Computed values

According to DFT-PBEsol, WC-type niobium nitride ((0001) plane strained biaxially by +1.5%) has a computed bandgap of 0.00 eV. In the lab, unstrained NbN (Fm-3m) shows a band gap of 0 eV (a metal, no gap). At the WC level, MgSnZn2O4 (space group P-42m) (remark: doubtful) shows a harmonic average of the effective mass of holes over crystal directions of 1.670 m₀.